Simulation summary

crystal  space group  case  functional  remark  mean atomic volume [Å^3/atom]  observed
V3Ru  Immm  -  SevenNet-l3i5 (machine-learned potential)  -  13.6  -
antiperovskite Sc3BPb  -  -  PET-OMAD-S (machine-learned potential)  -  19.8  volume = 19.75 Å³/atom (diffraction)
ordered PtSi0.5Ge1.5  P3m1  -  HSE03  -  21.5  -
Cu6SiO8  F-43m  -  MACE-MPA-0 (machine-learned potential)  -  15.2  -
PtPd5  P-6m2  -  SCAN  -  14.8  -
La3O4I  P4/mmm  -  SG4  -  20.2  -
InAu2Sb  R-3m  +1.6% uniaxial strain along [1-100]  LDA  doubtful: it relaxed to a cell whose proportions differ from the given one's by over 8%  21.5  -
BaMgAuAg  R3m  -  HSE  -  28.3  -